Within r²SCAN+rVV10, Ba3 Sb3 Sc1 (space group R3c, rhombohedral) is found to have a net magnetization of 0.00 Bohr magnetons per atom.
Within PBEsol, Cu1 Pr3 Si2 (space group Pnma, orthorhombic) (compare: elements) (remark: 4f levels left out) is found to have a volume calculated with the PBEsol functional of 23.90 Å³/atom and an E_f (PBEsol) of -0.570 eV per atom.
Experiment gives TaC (Fm-3m) a volume of 11.04 Å³/atom (diffraction). rock-salt tantalum carbide (space group Fm-3m, cubic) was studied in r²SCAN+rVV10, where its atomic volume equals 11.1 Å³/atom.
Sr3Zr2O7 (space group I4/mmm) was studied in a search for surface states (r²SCAN), where its surface band gap (semilocal DFT) equals 3.73 eV.
CuTiO3 (space group P21/c) was studied in r²SCAN (remark: with most of the surface rearranged), where its elongation of the equilibrium morphology equals 1.15, its flatness of the equilibrium crystal shape equals 1.146, its area fraction of the dominant facet family in the Wulff shape equals 37 %, its mean specific surface energy of the Wulff polyhedron equals 0.87 J/m2 and its formation energy of a 5-nanometer particle equals -2.134 eV per atom.
Within r²SCAN with spin-orbit coupling, by independent particles and with the shift to G0W0's gap, Mg3 Nb6 O11 (space group P-3m1, trigonal) (gap: G0W0, wavelength: 589, thickness: 500) is found to have a polarization-dependent absorption edge shift including spin-orbit effects of 0.00 eV, an upper limit of solar power conversion efficiency (PCE) for a 500 nm film with SOC included of 17.9 % and an independent-particle electronic dielectric constant ε_∞ with SOC of 7.87.
Within r²SCAN+D4, the (401) surface of As2Se6S (space group C2/m) is found to have a surface energy γ of 0.08 J/m2.
Within r²SCAN, L-antimony(III) oxyfluoride is found to have a shear elastic modulus of 8 GPa and a Young's modulus of 21 GPa.
Within r²SCANh, O40 Sn15 Zn8 Zr1 (space group Cm, monoclinic) is found to have a formation energy per atom of -1.82 eV per atom.
Within r²SCAN+rVV10, Hf1 Zn1 (space group Pm-3m, cubic) is found to have a shear elastic modulus of 57 GPa and a Young's modulus of 150 GPa.
Within r²SCAN, Al7 Cu1 Sr2 (space group P-4m2, tetragonal) is found to have an atomic volume of 21.3 Å³/atom.
Ag1 Bi1 Na1 (space group P-6m2, hexagonal) was studied in r²SCAN+rVV10, where its B_0 equals 43 GPa.
In the lab, Ga2Te5 (I4/m) shows a smallest direct gap of 1.36 eV (film, optical absorption corrected for scattering). Within DD-RSH-CAM, digallium pentatelluride (Ga2Te5) (space group I4/m, tetragonal) is found to have a calculated electronic band gap from the dielectric-dependent range-separated hybrid DD-RSH-CAM of 1.55 eV.
The (100) surface plane of B2 ZrPt was studied in r²SCAN, where its surface energy γ equals 1.33 J/m2.
SrAuO2 (space group C2/m) was studied in G0W0@r²SCAN (with r²SCAN's spin-orbit coupling added), where its calculated minimum direct band gap (G0W0+SOC) equals 3.33 eV and its lowest direct bandgap relative to the fundamental bandgap (one-shot GW with spin-orbit interaction) equals 0.20 eV.
The (10-10) surface of Cu2ZrSn (space group P63/mmc) was studied in PBEsol, where its electron work function equals 4.82 eV.
Cu1 Mg1 O7 V2 (space group Cc, monoclinic) was studied in r²SCAN, where its largest atomic magnetic moment equals 0.67 μ_B, its magnetic polarization J equals 0.00 T and its energy change from FM to the most stable non-FM ordering equals -6 meV per magnetic atom.
Within r²SCAN+DMFT at 600 K with a fixed double counting, Ti4MnBi2 (space group I4/mcm) (double counting: fixed, kelvin: 600) is found to have a magnetic-ion share of the DMFT DOS at the gap edge where that share is smaller (0 if gapless or if a wide band sets the gap) of 0.00 %.
Within r²SCAN+rVV10, the (001) surface of KCuSe4 (space group P212121) is found to have an ionization energy of 4.31 eV.
Within r²SCAN, Co3 Er2 Si5 (space group C2/c, monoclinic) is found to have a theoretical density of 7.54 g cm⁻³, a decomposition energy (negative if stable) of -20 meV per atom and an electronic DOS g(E_F) of 0.37 per eV per atom.
The (001) surface plane of Cu2 Ge1 S4 Sr1 (space group I-42m, tetragonal) was studied in r²SCAN, where its ionization energy equals 5.33 eV.
Ca2 In1 (space group Pnma, orthorhombic) was studied in r²SCAN, where its elongation of the equilibrium morphology equals 1.01, its flatness of the equilibrium crystal shape equals 1.081, its area fraction of the dominant facet family in the Wulff shape equals 20 %, its mean specific surface energy of the Wulff polyhedron equals 0.69 J/m2, its formation energy of a 5-nanometer particle equals -0.296 eV per atom and its sphericity of the Wulff shape equals 0.96.
As1 Ba1 Li2 (space group Pmmn, orthorhombic) was studied in r²SCAN+rVV10, where its shear elastic modulus equals 21 GPa and its Young's modulus equals 52 GPa.
Within r²SCAN, Al2 Fe1 Mn1 (space group Pmmm, orthorhombic) is found to have a theoretical density of 5.16 g cm⁻³, a decomposition energy (negative if stable) of 29 meV per atom, an E_coh per atom of 4.03 eV per atom and an electronic DOS g(E_F) of 0.40 per eV per atom.
Within r²SCAN, Mg1 Pt2 Si2 (space group C2/m, monoclinic) is found to have a ΔE for the lowest-energy site swap of two unlike atoms of 1.97 eV.
Experiment gives GaPO4 (P3121) a band gap of 7.1 eV. alpha-GaPO4 (space group P3121) was studied in HSE06, where its calculated bandgap energy equals 6.70 eV.
low-temperature monoclinic barium bismuthate (space group P2_1/c, monoclinic) was studied in r²SCAN, where its formation energy per atom equals -2.00 eV per atom.
Within r²SCAN, from the Fermi surface, UCoAl4 (space group P-62m) is found to have an average plasma frequency ω_p of 1.55 eV.
Within HSE06, Ba1 O1 Te1 Zn1 (space group Cmcm, orthorhombic) is found to have a calculated bandgap energy of 2.39 eV.
The (10-14) surface plane of Hf1 N4 Y4 (space group R-3m, rhombohedral) was studied in r²SCAN, where its electron work function equals 2.83 eV.
Within r²SCAN+rVV10, KFeC6O6N3·4H2O (space group P2/c, monoclinic) is found to have a net magnetization of 0.00 Bohr magnetons per atom.
Within HSE06, Mg8 Mn3 O11 (space group R-3m, rhombohedral) is found to have a calculated smallest valence-to-conduction band separation at the same k-point of 4.13 eV.